When TiPt$_3$Si$_4$ (Pm) is calculated with PET-MAD-S 1.6 (machine-learned potential), the minimum optical phonon frequency ω$_{min}$ at the Γ point (imaginary modes negative) is 54.51 1/cm.
We ran GGA-PBEsol on zinc blende mercury selenide (F-43m) (-0.75% equibiaxial strain in (001)) and found that its minimum optical phonon frequency ω$_{min}$ at the Γ point (imaginary modes negative) is 125.4 1/cm.
When WC-type niobium nitride (P-6m2) (sheared by +2.4% between the [1-100] and [11-20] axes) is calculated with PET-OMat-S (machine-learned potential), the minimum optical phonon frequency ω$_{min}$ at the Γ point (imaginary modes negative) is 514.1 1/cm.
When PdPtNi$_2$ (R-3m) is calculated with EAM (force field), the minimum optical phonon frequency ω$_{min}$ at the Γ point (imaginary modes negative) is 58.99 1/cm.
When Hf2Ni2GeSi3 (Pm) is calculated with SevenNet-l3i5 (machine-learned potential) (remark: doubtful: it relaxed to a cell whose proportions differ from the given one's by over 8%), the minimum optical phonon frequency ω$_{min}$ at the Γ point (imaginary modes negative) is 78.14 1/cm.
When LiFeN (P6$_3$mc) (under uniaxial strain of +0.75% in the [0001] direction) is calculated with vdW-DF-C09, the minimum optical phonon frequency ω$_{min}$ at the Γ point (imaginary modes negative) is 76.67 1/cm.
We ran PET-MAD-S 1.6 (machine-learned potential) on TaTe$_4$ (tantalum tetratelluride) (P4/mcc) (-3.6% equibiaxial strain in (001)) and found that its minimum optical phonon frequency ω$_{min}$ at the Γ point (imaginary modes negative) is 51.75 1/cm.
We ran MACE-MPA-0 (machine-learned potential) on LiLaSb$_2$O$_7$ (I-4m2) and found that its minimum optical phonon frequency ω$_{min}$ at the Γ point (imaginary modes negative) is 94.30 1/cm.
We ran DFT-LDA on BiSb (bismuth antimonide) (R3m) and found that its minimum optical phonon frequency ω$_{min}$ at the Γ point (imaginary modes negative) is 84.60 1/cm.
We ran PET-OMat-S (machine-learned potential) on Co$_5$Pd (Amm2) and found that its minimum optical phonon frequency ω$_{min}$ at the Γ point (imaginary modes negative) is 80.74 1/cm.
We ran GGA-PBE on KLaCr$_2$O$_6$ (P4/mmm) and found that its minimum optical phonon frequency ω$_{min}$ at the Γ point (imaginary modes negative) is 72.95 1/cm.
We ran WC on an isolated sheet of HfSTe and found that its minimum optical phonon frequency ω$_{min}$ at the Γ point (imaginary modes negative) is 93.82 1/cm.
We ran PET-OMat-S (machine-learned potential) on BiFe$_2$SbO$_6$ (Cm) and found that its minimum optical phonon frequency ω$_{min}$ at the Γ point (imaginary modes negative) is 29.32 1/cm.
When Sr$_2$BiTaO$_6$ (I4/m) is calculated with MACE-MPA-0+D3(BJ) (machine-learned potential), the minimum optical phonon frequency ω$_{min}$ at the Γ point (imaginary modes negative) is -114.3 1/cm.
We ran PBEsol+U on LiCuS (F-43m) (at 12 GPa) and found that its minimum optical phonon frequency ω$_{min}$ at the Γ point (imaginary modes negative) is 245.1 1/cm and its average high-frequency dielectric constant is 6.464.
When 2H-SnS2 (P-3m1) (-2.4% biaxial strain in the (0001) plane, other dimensions held) is calculated with PBE+D3(BJ), the minimum optical phonon frequency ω$_{min}$ at the Γ point (imaginary modes negative) is 210.9 1/cm and the average high-frequency dielectric constant is 8.182. Experimentally, unstrained SnS2 (P-3m1) has an electronic permittivity of 7.6 (in the basal plane).
When Hf$_2$NbCN$_2$ (Imm2) is calculated with PET-MAD-S 1.6 (machine-learned potential), the minimum optical phonon frequency ω$_{min}$ at the Γ point (imaginary modes negative) is 118.0 1/cm.
We ran GGA-PBEsol on NiAs-type titanium arsenide and found that its minimum optical phonon frequency ω$_{min}$ at the Γ point (imaginary modes negative) is 189.6 1/cm.
We ran GGA-PBEsol on Ti$_2$NBr (P-6m2) (-2% equibiaxial strain in (0001)) and found that its minimum optical phonon frequency ω$_{min}$ at the Γ point (imaginary modes negative) is 167.0 1/cm.
When tetragonal BTO (P4mm) is calculated with PET-MAD-S 1.6 (machine-learned potential), the minimum optical phonon frequency ω$_{min}$ at the Γ point (imaginary modes negative) is -150.2 1/cm.
We ran MACE-MPA-0 (machine-learned potential) on D03 Cu$_3$Al and found that its minimum optical phonon frequency ω$_{min}$ at the Γ point (imaginary modes negative) is 151.5 1/cm.
We ran PET-OMAD-S (machine-learned potential) on TiSi (titanium monosilicide) (Cmmm) and found that its minimum optical phonon frequency ω$_{min}$ at the Γ point (imaginary modes negative) is 187.8 1/cm.
When CdHgSTe (R3m) (at 1.5 GPa) is calculated with Stillinger-Weber (force field), the minimum optical phonon frequency ω$_{min}$ at the Γ point (imaginary modes negative) is 56.16 1/cm.
We ran DFT-LDA on ordered GaP$_{0.5}$Sb$_{0.5}$ (P-4m2) (in the In$_2$PSb lattice) and found that its minimum optical phonon frequency ω$_{min}$ at the Γ point (imaginary modes negative) is 75.03 1/cm.